cubic Pb₂CrWO₆ (Fm-3m, No. 225) by rMS-RPBEl → density of electronic states g(E) within roughly 0.2 eV on either side of the Fermi level 0.219 states/eV per atom, spin polarization ratio near the Fermi energy -98.25 %, maximum atom-resolved spin moment 2.539 μ_B
rhombohedral RbLuO₂ (R-3m, No. 166) by PBEsol → calculated density 7.575 g/cc, mean nearest-neighbour distance 2.411 Å, a 3.391 Å, unit-cell parameter c 19.31 Å, avg. NN distance at the Lu site (6 neighbors) 2.260 Å [measured: density = 7.6 g/cm³, a = 3.4, c = 19.15 Å (diffraction)]
Al6BAs7 (R3m), +0.75% biaxial strain in the (0001) plane by HSE06 → mean atomic volume 21.8 Å3/atom
Ta3VCo2 (Fmm2), +1.5% uniaxial strain along [001] by optPBE-vdW → mean atomic volume 15.0 Å3/atom
Pt2Ni9Ge (I4/mmm), I4/mmm order with 56% unlike pairs by r2SCAN → calculated density 11.78 g/cc, mean nearest-neighbour distance 2.520 Å, a 5.098 Å, unit-cell parameter c 21.50 Å
rhombohedral AuPd₄Sb (R-3m, No. 166) by r²SCAN+SOC → formation energy from the elements -0.10 eV/atom
rhombohedral CsLaSTe (R3m, No. 160), (0001) biaxial strain, ε = -3.6% by N12 → theoretical smallest direct gap 1.842 eV
monoclinic ordered Sn₀.₂₅Si₀.₇₅S₂ (C2, No. 5) by r2SCAN → CBM effective mass 0.60 m0
ZnBAsO5 (P3121) by MACE-MPA-0 (machine-learned potential) → mean atomic volume 10.7 Å3/atom
BaTlO6I (P312) by MACE-MPA-0 (machine-learned potential) → C44 22.28 GPa, VRH Poisson's ratio 0.337, polycrystalline longitudinal sound velocity 4.068 km/s, v_t (polycrystal) 2.017 km/s, θ_D from elastic constants 259.1 K
hexagonal ordered GaTe₀.₅Se₀.₅ (P6₃mc, No. 186), (0001) biaxial strain, ε = +1.6% by PET-OMat-S+D3(BJ) (machine-learned potential) → mean atomic volume 27.8 Å3/atom
monoclinic Fr₃CuAg₂As₂ (C2/m, No. 12) by PBEsol → mean atomic volume 32.0 Å3/atom
trigonal WTa₂S₂Te₄ (P3m1, No. 156) by r2SCAN (remark: doubtful: it includes the strain energy of another functional's geometry) → formation energy from the elements -0.40 eV/atom
orthorhombic ordered PbGe₀.₇₅Sn₀.₂₅ (Cmm2, No. 35), ε_biax = +3% in the (100) plane, all other strains zero by r2SCAN (remark: doubtful) → strain energy per atom 14.56 meV/atom
Al8C2S7O (Cm), +1.5% biaxial strain in the (010) plane, other dimensions held by DD-RSH-CAM → theoretical E_gap 3.52 eV
monoclinic Cd₅SnS₅Se (Cm, No. 8) by PET-OMat-S+D3(BJ) (machine-learned potential) → mean atomic volume 25.9 Å3/atom
Sc3SiS2 (Immm) by HSE06 → theoretical E_gap 0.00 eV
tetragonal Zr₄V₅ (I4/mmm, No. 139) by PET-OMat-S (machine-learned potential) (remark: without LO-TO splitting) → top zone-centre optical mode 287 cm-1
tetragonal CoAg₂Cu₂ (I4/mmm, No. 139) by PBEsol → total magnetic moment per atom 0.30 μB/atom
tetragonal Cu₂InBO₄ (I-4, No. 82) by SevenNet-0 (machine-learned potential) → formation energy from the elements -1.24 eV/atom
orthorhombic Cs₂BaTe₂ (Ibam, No. 72) by AM05 (remark: doubtful: it includes the strain energy of another functional's geometry) → formation energy from the elements -1.38 eV/atom
rhombohedral MgTiN₂ (R-3m, No. 166) by mTASK → theoretical smallest direct gap 2.080 eV
tetragonal MgHg₂Pb₂Se₅ (I-4m2, No. 119) by r2SCAN → reciprocal of the direction-averaged inverse hole effective mass 0.829 m0
orthorhombic Zr₂AuAg (Pmma, No. 51) by MS-PBEl → theoretical E_gap 0.00 eV
tetragonal CaO₂ (I4/mmm, No. 139), 8 GPa by HSE06 → a 3.233 Å, unit-cell parameter c 6.434 Å, calculated density 3.560 g/cc, mean nearest-neighbour distance 1.779 Å, shortest Ca nearest-neighbour distance 2.401 Å, first-shell Ca bond distance (max.) 2.483 Å [measured: CaO2 (C11, CaC2 type, I4/mmm) at ambient pressure: a = 5.01 Å (face-centred tetragonal cell); CaO2 (I4/mmm) at ambient pressure: density = 3.23 g/cm³]
cubic ordered Hf₀.₅Zr₀.₅Fe₂ (F-43m, No. 216) by HSE06 → theoretical E_gap 0.00 eV
C11H17NO3 (P1) by rVV10 → a 5.734 Å, cell parameter along the b axis 6.417 Å, unit-cell parameter c 8.335 Å, calculated density 1.321 g/cc, mean nearest-neighbour distance 1.164 Å, shortest O nearest-neighbour distance 1.379 Å
orthorhombic AgAsF₄ (Pmn2₁, No. 31) by HSE06@PBE → theoretical E_gap 4.06 eV
orthorhombic BeSiN2 (Pna21), -2.4% uniaxial strain along [010], other dimensions held by PBEsol → minimum optical phonon frequency ω_min at the Γ point (imaginary modes negative) 288.5 cm-1, mean electronic dielectric constant ε_∞ 4.592, orientationally averaged refractive index in the long-wavelength limit 2.143
monoclinic CdSbSe₂I (C2/m, No. 12) by SevenNet-0 (machine-learned potential) → G_VRH 6.78 GPa, Young's modulus (Voigt–Reuss–Hill average) 17.40 GPa, VRH Poisson's ratio 0.283, polycrystalline longitudinal sound velocity 2.025 km/s, v_t (polycrystal) 1.114 km/s, θ_D from elastic constants 117.0 K
rhombohedral AgF₂H (R-3m, No. 166), ε_biax = +2% in the (0001) plane, all other strains zero by PBEsol → CBM effective mass 0.56 m0
AlMo5 (Cmmm), -1.5% biaxial strain in the (010) plane by EAM (force field) → strain energy per atom 7.934 meV/atom, average in-plane stress (σ_xx + σ_yy)/2 (tensile > 0) -5.338 GPa